| Crystal | Symmetry | System | Functional | Remark | Result | experimental value |
|---|---|---|---|---|---|---|
| Mo3Cr4(110) slab | I4/mmm | 6.3 Å thin film | HISS | doubtful: it includes the strain energy of another functional's geometry | specific surface energy 3.63 J m⁻² | - |
| Zn3Ga5 | R-3m | neutral Ga monovacancy (V(Ga)) (next to 2 Ga and 4 Zn), supercell size: 32 atoms | HSE | - | near-Fermi-level density of states (DOS, window half-width ≈ 0.4 eV) 0.311 states/eV per atom | - |
| TaWMo2C4(11-20) slab | P3m1 | 5.8 Å thin film | LDA | - | work function Φ 4.54 eV | - |
| ScZr4Cu(101) slab | P4/mmm | 12.3 Å thin film | r²SCAN | - | work function Φ 3.31 eV | - |
| Sc2Pd2Ge3(110) slab | Cmcm | 7.8 Å thin film | r²SCAN+SOC | - | work function Φ 3.55 eV | - |
| In9SnBi2 | P4/mmm | neutral Sn-on-Bi antisite defect (Sn(Bi)), supercell size: 24 atoms | r²SCAN | doubtful: the cells may differ in a second way, such as a distortion that only some of them made, so their differences needn't come from the stated change | near-Fermi-level density of states (DOS, window half-width ≈ 0.4 eV) 0.460 states/eV per atom | - |
| fcc nickel(111) slab | - | 6.0 Å thin film | GGA-PBEsol | - | magnetization M 0.65 μ_B/atom | - |
| Hg8Zn4Se6Te3S3 | Cm | - | PET-MAD-S 1.6 (machine-learned potential) | - | v_t (polycrystal) 1.501 km s⁻¹; Debye temperature from elastic constants 166.0 K | - |
| FeIr6Pt | P4/mmm | neutral Fe monovacancy (V(Fe)), supercell size: 32 atoms | GGA-PBEsol | doubtful | net magnetic moment of the simulation cell (spin only) 4.315 μB | - |
| rock-salt PbTe | Fm-3m | - | r²SCAN | - | E_f -0.51 eV per atom | formation enthalpy -0.366 eV per atom (at 298 K) |
| ordered Hf0.5Ti0.5N(11-20) slab | P63/mmc | 6.1 Å thin film | r²SCAN+SOC | - | near-Fermi-level density of states (DOS, window half-width ≈ 0.2 eV) 0.308 states/eV per atom | - |
| NdRhSi3(100) slab | I4mm | 4.2 Å thin film | mBEEF | - | specific surface energy 1.25 J m⁻² | - |